When ScZn3 (space group P6_3/mmc) is calculated with SCAN+rVV10, the theoretical band gap is 0.0 eV.

We ran LDA on YOF (space group P4/nmm) and found that its theoretical band gap is 2.6 eV. When YOF (R-3m) is measured, the band gap is 7.2 eV (powder).

When Ag2MnPbS4 (space group I-42m) is calculated with r²SCAN-L, the theoretical band gap is 0.0 eV.

When cubic CsCdCl3 (space group Pm-3m) (+3% biaxial strain in the (001) plane) is calculated with r2SCAN, the theoretical band gap is 2.3 eV. In the lab, unstrained CsCdCl3 (P63/mmc) shows an optical gap of 4.75 eV (optical absorption).

When ordered AlTe0.5Se0.5 (space group R3m) (on the lattice of Ga2TeSe) is calculated with PBEsol+D3, the theoretical band gap is 0.6 eV.

When InGa2AlAs4 (space group Amm2) (-2% uniaxial strain along [100]) is calculated with HSE06, the theoretical band gap is 1.1 eV.

When ordered GeS0.5Se1.5 (space group Pm) (on the lattice of Hf2SSe3) is calculated with HSE06+D3(BJ), the theoretical band gap is 0.7 eV.

When BeSe (space group P-3m1) (on the lattice of BeS) is calculated with DD-RSH-CAM, the theoretical band gap is 3.7 eV. When unstrained BeSe (F-43m) is measured, the band gap is 4.0 eV.

We ran PBEsol on SrPd2Zn (space group R-3m) and found that its theoretical band gap is 0.0 eV.

When Ca2MoO5 (space group C2) (at 6 GPa) is calculated with PBEsol, the theoretical band gap is 2.9 eV.

When Nb4N5 (space group I4/m) (+1.6% biaxial strain in the (001) plane, other dimensions held) is calculated with r2SCAN, the theoretical band gap is 0.0 eV.

We ran PBEsol on BaIr2As2 (space group I4/mmm) and found that its theoretical band gap is 0.0 eV.

We ran GW (G0W0@HSE06) on InAlB2P4 (space group Pmm2) (at 10 GPa) and found that its theoretical band gap is 0.8 eV.

We ran DSH on Sn3SeS5 (space group R3) (-0.75% uniaxial strain along [11-20]) and found that its theoretical band gap is 2.4 eV.

When NaNiO2 (space group P2_1/c) (+1.5% shear strain between [100] and [010]) is calculated with HSE12s, the theoretical band gap is 2.5 eV.

We ran PBEsol on YPtP (space group P-6m2) and found that its theoretical band gap is 0.0 eV.

We ran HSE06 on HfTiWSi6 (space group P2) and found that its theoretical band gap is 0.0 eV.

We ran BEEF-vdW on CaCo2Si2 (space group I4/mmm) (+3% uniaxial strain along [110], other dimensions held) and found that its theoretical band gap is 0.0 eV.

When InGa2AlO6 (space group R-3) (at 2.5 GPa) is calculated with HSE06, the theoretical band gap is 4.5 eV.

When TeO2 (space group C2) is calculated with HSE06, the theoretical band gap is 3.9 eV. In experiments on TeO2 (P41212), the optical gap is 3.5 eV.

When tetragonal SiS2 (space group I-42d) (+1% uniaxial strain along [100], other dimensions held) is calculated with HSE06, the theoretical band gap is 4.2 eV.

When hexagonal HfB2 (+3% uniaxial strain along [11-20], other dimensions held) is calculated with WC, the theoretical band gap is 0.0 eV. In the lab, unstrained HfB2 (P6/mmm) shows a band gap of 0 eV (a metal, no gap).

When Sn2ReMoS8 (space group P3m1) is calculated with HSE06, the theoretical band gap is 0.0 eV.

When ZnN6 (space group C2) (-1.6% biaxial strain in the (001) plane) is calculated with HSE06, the theoretical band gap is 4.9 eV.